Simulation summary

According to PBEsol, SrInSiH in P3m1 (remark: doubtful) has a direction-averaged optical dielectric constant of 15.85 and a directionally averaged long-wavelength refractive index of 3.981.

According to HSE06, Sc2NbVO7 in Cm has a magnetic moment per atom of 0.18 μ_B/atom.

At the HSE06 level, In5AlN5As in P3m1 shows a theoretical bandgap of 0.00 eV.

At the SG4 level, BaLuCuSe3 in Cmcm shows a formation energy per atom of -1.55 eV per atom.

At the GAM level, IrPd2NiGe2 in P-4m2 shows a volume of 14.7 Å³/atom.

At the AM05 level, Sr2PtZnN in P4/mmm shows a DOS within ~0.4 eV of E_F of 0.595 states/eV per atom.

According to AM05, Pb2CdSnSe4 in R3m has an electron effective mass of 0.12 m_0.

At the LDA level, LiAgTeBr6 in R3 shows a bulk modulus B of 31 GPa.

According to r2SCAN+rVV10, TlSrFCl2 in P2_1/m has a lowest ω_opt(Γ) (< 0 if imaginary) of 30.15 cm-1.

At the SOGGA level, LaZn4In in Cmmm shows a formation energy per atom of -0.32 eV per atom.

At the PET-OMat-S (machine-learned potential) level, MgZr2Pd3 in P4/mmm (remark: without LO-TO splitting) shows an ω_max(Γ) of 247 cm-1.

At the AM05 level, Sr2Mg4Pt2SnPb in Amm2 (remark: doubtful: it includes the strain energy of another functional's geometry) shows an energy relative to the composition-weighted average of SrMg2PtSn and SrMg2PtPb in their I4mm forms of 2.806 meV/atom.

According to r2SCAN, RbAuF4 in Immm has an ε_s of 5.5.

As measured, BeO (wurtzite, P63mc) at ambient pressure has a band gap of 10.6 eV. According to TASK, beta-BeO (at a pressure of 5 GPa) has a theoretical bandgap of 9.74 eV.

At the HSE06 level, TlAsF6 in R-3m (same cell size and shape as TlSbF6) shows a theoretical min. direct gap of 6.635 eV.

According to PBEsol, IrCu3 in Pmm2 has a DOS within ~0.2 eV of E_F of 0.699 states/eV per atom, a G_H of 58.23 GPa, a Hill Young's modulus E_H of 160.1 GPa, a ħω_p (directional average) of 5.537 eV, a (ρλ)_avg over directions of 7.928 10⁻¹⁶ Ω m² and a ν (Hill average) of 0.375.